Computed values

trigonal lead tin mercury telluride Pb3SnHg2Te6 (P3m1, trigonal) was studied in PBEsol, where its density of states within about 0.4 eV of the Fermi energy equals 0.347 states/eV per atom. Sr2ScAuS6 (Fm-3m) was studied in BEEF-vdW, where its density of states within about 0.2 eV of the Fermi energy equals 0.646 states/eV per atom. orthorhombic intermetallic MgFePdPt (Pmma, orthorhombic) (Pmma atomic arrangement with 75% mixed pairs) was studied in PBEsol, where its heat of formation equals -0.4 eV per atom. trigonal W2HfS2Se2Te2 (P3m1, trigonal) was studied in HLE17, where its density of states within about 0.2 eV of the Fermi energy equals 0.421 states/eV per atom. tetragonal barium cobalt platinum nitride Ba2CoPtN (P4/mmm, tetragonal) (under an applied pressure of 2 GPa) was studied in PBEsol, where its a-axis lattice constant equals 5.538 Å, its length of lattice vector c equals 3.464 Å, its crystal density equals 8.480 g/cm³, its mean NN distance equals 2.454 Å, its min. Co–1NN distance equals 1.732 Å and its longest Co bond length in the first coordination shell equals 1.732 Å. Within r2SCAN, tetragonal ditantalum silicide (Ta2Si) (I4/mcm, tetragonal) (uniaxial strain ∥ [100]: -1.6%) is found to have a density of states within about 0.2 eV of the Fermi energy of 0.496 states/eV per atom, a strain energy per atom of 3.298 meV atom⁻¹ and an axial stress under uniaxial loading (tensile positive) of -4.064 GPa. Within vdW-DF-C09, trigonal intermetallic MnIr3Al2 (P-3m1, trigonal) (under an applied pressure of 10 GPa) is found to have a total magnetic moment per atom of 0.7 μB per atom. Within PBEsol, monoclinic indium gallium aluminum phosphide InGaAl6P8 (Cm, monoclinic) is found to have an average volume per atom of 21 Å^3/atom. Within r2SCAN, HfNb4N5 (C2/m) is found to have an average volume per atom of 11 Å^3/atom. Within PET-OMat-S (machine-learned potential), rhombohedral scandium copper tantalum oxide ScCu2TaO6 (R3, rhombohedral) (remark: without LO-TO splitting) is found to have a top zone-centre optical mode of 729 1/cm. Within MACE-MPA-0 (machine-learned potential), tetragonal intermetallic Mn2Pd5Cu (I4/mmm, tetragonal) is found to have a heat of formation of -0.2 eV per atom. Within TPSS, tetragonal intermetallic Ir3Pd5 (P4/mmm, tetragonal) is found to have a density of states within about 0.2 eV of the Fermi energy of 1.580 states/eV per atom. trigonal SrBiPO6 (P312, trigonal) was studied in r2SCAN, where its average volume per atom equals 13 Å^3/atom. SrPb2Te3 (P-3m1) was studied in PBEsol, where its heat of formation equals -0.8 eV per atom. Within MACE-MPA-0 (machine-learned potential), tetragonal strontium zinc oxide Sr4ZnO5 (I4, tetragonal) is found to have an average volume per atom of 16 Å^3/atom. cubic K2ZrPoO6 (Fm-3m, cubic) was studied in PBEsol, where its lowest zone-centre optic mode frequency (negative when imaginary) equals 73.17 1/cm and its birefringence Δn (ne − no) equals 0.000. tetragonal intermetallic Ti2Co3Ni2Al3 (P4mm, tetragonal) (lattice fixed to that of Ti2Ru3Ni2Al3) was studied in PBEsol+SOC, where its total magnetic moment per atom equals 0.2 μB per atom. Within PBEsol, monoclinic intermetallic Au7Al3 (C2/m, monoclinic) is found to have a heat of formation of -0.3 eV per atom. C8H6S2 (P21/c) (+3.6% shear strain between [001] and [010]) was studied in CAM-B3LYP, where its calculated Eg equals 6.2 eV. LaY3Ge2Mo2O16 (C2) (+1.5% biaxial strain in the (010) plane) was studied in r2SCAN, where its longest Ge bond length in the first coordination shell equals 1.800 Å and its lattice strain perpendicular to the (010) planes equals -1.225 %. MgV2O5 (Cmcm) (at 3 GPa) was studied in PBEsol, where its total magnetic moment per atom equals 0.2 μB per atom. MgInB4 (P6/mmm) was studied in HSE06, where its density of states within about 0.2 eV of the Fermi energy equals 0.107 states/eV per atom. Within MACE-MPA-0 (machine-learned potential), triclinic lithium niobium sulfide Li7Nb12S24 (P-1, triclinic) is found to have an average volume per atom of 18 Å^3/atom. trigonal NbVS2Se2 (P-3m1, trigonal) was studied in rVV10, where its density of states within about 0.2 eV of the Fermi energy equals 0.603 states/eV per atom, its near-EF spin polarization equals 4.10 %, its maximum atom-resolved spin moment equals 0.818 Bohr magnetons, its volumetric magnetocrystalline anisotropy Kmc (positive for easy axis, negative for easy plane) equals -0.341 MJ/m³, its M_orb for the most magnetic atomic species equals -0.010 Bohr magnetons and its arithmetic mean of the Voigt and Reuss shear moduli equals 26.69 GPa. Within r2SCAN, MnRh2Al4 (P4/mmm) is found to have a bulk modulus of 137 GPa. Within r2SCAN, Ca2IrZnC (P4/mmm) (at 5 GPa) is found to have an a-axis lattice constant of 4.959 Å, a length of lattice vector c of 3.817 Å, a crystal density of 6.186 g/cm³, a mean NN distance of 2.381 Å, a min. Ir–1NN distance of 1.909 Å and a longest Ir bond length in the first coordination shell of 1.909 Å. tetragonal intermetallic Ta7NbAu4 (I4mm, tetragonal) was studied in LDA, where its density of states within about 0.4 eV of the Fermi energy equals 0.718 states/eV per atom. Within PBEsol, monoclinic barium lead tungsten oxide Ba2PbWO6 (C2/m, monoclinic) (remark: doubtful) is found to have an average electron effective mass of 0.55 m0. Within r2SCAN, cubic manganese zinc gallium oxide MnZnGa4O8 (F-43m, cubic) (remark: doubtful) is found to have a direction-averaged hole mass mh (harmonic mean) of 3.558 m0. Within rev-vdW-DF2, monoclinic hafnium vanadium nitride HfV2N3 (P21/m, monoclinic) (remark: doubtful: it includes the strain energy of another functional's geometry) is found to have a heat of formation of -1.4 eV per atom. Within r2SCAN, monoclinic zirconium manganese oxide ZrMnO4 (P21/c, monoclinic) (under an applied pressure of 1.5 GPa) is found to have a total magnetic moment per atom of 0.0 μB per atom. alpha-tin monoselenide (+6.75% [100]/[001] shear strain) was studied in HSE06, where its calculated Eg equals 1.0 eV. Experimentally, unstrained SnSe (orthorhombic GeS type, Pnma) has a band gap of 0.9 eV.